First-principles data

[r²SCAN] HfTi2Ni9 (R3m, No. 160): formation energy = -0.46 eV/atom
[r²SCAN] PbHgF3 (I4/mmm, No. 139): formation energy = -2.03 eV/atom
[HSE06] KCaBO3 (C2/c, No. 15): calculated band gap = 5.24 eV
[r2SCAN+U] LiMnRuBr6 (P312, No. 149): volume = 27.2 Å³/atom
[r²SCAN] EuY2O4 (Fd-3m, No. 227): calculated band gap = 0.76 eV
[rev-vdW-DF2] 2H-TaSe2: volume = 21.8 Å³/atom [observed: volume 21.58 Å³/atom (diffraction)]
[HSE06] BaHfF6 (R-3, No. 148): calculated band gap = 9.45 eV
[PBE] CrNiP8 (P-31c): calculated band gap = 0.00 eV
[r²SCAN] LiMn2N2 (I4/mmm, No. 139): volume = 10.5 Å³/atom
[r²SCAN] AgCo3CrS5 (R3m, No. 160): density = 4.55 g/cm³, energy above competing phases = 50 meV/atom, cohesive energy = 4.10 eV/atom
[r²SCAN] Sr4CaPtCd2 (Fmmm): largest atomic moment = 0.07 μB, magnetisation = 0.00 T, size of the spin polarisation at Fermi level = 2 %, lead of parallel spins over the best other order = 10 meV per magnetic atom
[HSE06] UO2 (Fm-3m, No. 225): calculated least direct gap = 2.44 eV, density = 11.03 g/cm³ [observed: optical gap 2.0 eV (fluorite, approximate value), density 10.9 g/cm³ (theoretical density)]
[PBE] La2Cu2Tl (P4/mbm): density = 8.12 g/cm³, energy above competing phases = 9 meV/atom, cohesive energy = 3.80 eV/atom, states at Fermi level = 0.76 per eV per atom
[PBE+U linear response, Monte Carlo] ordered Ba0.5Sr0.5Mn2P2 (P4/mmm, No. 123), transition: Néel: Néel temperature by linear response = 442 K
[r2SCAN+U] Sr2CoCrO5 (Pmc21, No. 26): magnetic moment = 0.00 μB/atom
[r²SCAN] RbSiH3 (P21/m, No. 11): density = 2.11 g/cm³, energy above competing phases = 42 meV/atom, cohesive energy = 2.67 eV/atom
[LDA] Mn2WF7 (C2/m): magnetisation μ0M in LDA = 0.00 T
[r²SCAN] ZnNiFe4O8 (R3m, No. 160): largest atomic moment = 3.87 μB, magnetisation = 0.95 T, lead of parallel spins over the best other order = -183 meV per magnetic atom [observed: ZnNiFe4O8 (Fd-3m): saturation magnetisation 0.37 T (Ferroxcube ferrite, nominal composition)]
[r²SCAN] ThPtGa (P-62m, No. 189): volume = 21.2 Å³/atom
[HSE06] zinc-blende BeSe (F-43m): calculated least direct gap = 5.43 eV, density = 4.27 g/cm³, energy above competing phases = -939 meV/atom [observed: smallest direct gap 5.5 eV (zincblende, direct gap at zone centre), density 4.315 g/cm³ (sphalerite)]
[r2SCAN+U] BiMn2O2(PO4) (Pnma, No. 62): volume = 13.2 Å³/atom
[r²SCAN] Li2MgBi (F-43m, No. 216): density = 4.61 g/cm³, energy above competing phases = 217 meV/atom, cohesive energy = 2.09 eV/atom, states at Fermi level = 0.29 per eV per atom
[r²SCAN] Li2Cu5S5 (R3m, No. 160): magnetic moment = 0.00 μB/atom
[r²SCAN] V2ReIr (Fm-3m, No. 225): shear modulus = 120 GPa, Young's modulus = 314 GPa
[HSE06] Sr2Lu4Hg3O11 (R-3m, No. 166): calculated band gap = 3.30 eV
[r2SCAN+rVV10] RbKPb2S3 (Cc): density = 4.89 g/cm³, energy above competing phases = -2 meV/atom, cohesive energy = 3.41 eV/atom
[PBE] YHfTaO6 (P312): volume = 13.4 Å³/atom
[HSE06+D3] ordered Mg0.5Hg0.5Br2 (R-3m, No. 166): magnetic moment = 0.00 μB/atom
[r²SCAN] MnCoIr2Si2 (P21/m): largest atomic moment = 3.81 μB, magnetisation = 0.00 T, size of the spin polarisation at Fermi level = 0.0 %, lead of parallel spins over the best other order = -2.4 meV per magnetic atom
[r²SCAN] Ag2Be3Te4 (P-4m2, No. 115): density = 5.98 g/cm³, energy above competing phases = 94 meV/atom, cohesive energy = 3.16 eV/atom
[r2SCAN+U] Na4BiNiO6 (C2, No. 5) (remark: the magnetic order is undecided): magnetic moment = 0.08 μB/atom
[G0W0 with the Bethe-Salpeter equation (from r2SCAN)] ordered RbAcSe0.5S1.5 (P3m1, No. 156): energy of the lowest direct exciton by G0W0 and the Bethe-Salpeter equation = 3.96 eV, calculated binding energy of the exciton that the optical gap counts = 0.50 eV